Computed values

According to r²SCAN+U, NbSbO4 in Cc has a calculated least direct gap of 3.05 eV. In experiments on NbSbO4 (Pna21), the band gap is 3.1 eV (powder, diffuse reflectance).